Task: estimate the PET-OMAD-S (machine-learned potential) result for BaCdAgGe2 in I-4m2.
Answer: volume per atom 23.0 Å³/atom

Q: What does HSEsol give for Sc3InN4 in P4/mmm?
A: The computed bandgap energy is 1.30 eV.

Task: estimate the vdW-DF-C09 result for NiSnF6 in R-3 (uniaxial [0001] strain of -3%) (remark: doubtful: it relaxed to a cell whose proportions differ from the given one's by over 8%).
Answer: volume per atom 11.9 Å³/atom
In experiments on unstrained NiSnF6 (R-3), the volume is 13.18 Å³/atom (diffraction).

Task: estimate the MS-PBEl result for zirconium titanate in C2 ((001) plane strained biaxially by +3%).
Answer: volume per atom 13.5 Å³/atom